TaNiTe5 (Cmcm): calculated and measured properties

Plasma energy
- calculated, r²SCAN+rVV10, from the Fermi surface: 2.98 eV
- calculated, r²SCAN+rVV10: 2.98 eV
- measured: 2.6 eV (single crystal, along c, Drude-Lorentz fit to polarized infrared reflectance)
- measured: 3.97 eV (single crystal, along a, Drude-Lorentz fit to polarized infrared reflectance)